[r²SCAN+D4] chromium gallium carbide (P6_3/mmc): isotropic shear modulus = 97.0 GPa, effective isotropic Young modulus Y = 239 GPa, Poisson's ratio of a randomly oriented polycrystal = 0.230, elastic stiffness coefficient c11 = 267 GPa, elastic stiffness coefficient c12 = 95.6 GPa, elastic stiffness coefficient c13 = 77.1 GPa
[vdW-DF3-opt2] nickel(II) orthosilicate (Fd-3m): isotropic shear modulus = 90.6 GPa, effective isotropic Young modulus Y = 238 GPa, Poisson's ratio of a randomly oriented polycrystal = 0.314, elastic stiffness coefficient c11 = 345 GPa, elastic stiffness coefficient c12 = 147 GPa, elastic stiffness coefficient c13 = 147 GPa; vs experiment: shear modulus 106 GPa (spinel, single crystal, 298 K), C11 366 GPa (single crystal, 293 K, Brillouin spectroscopy), C12 155 GPa (spinel, single crystal, 298 K); Ni2SiO4 (olivine, Pnma): Poisson's ratio 0.29 (single crystal, 298 K, Hill average of single-crystal constants, Brillouin scattering)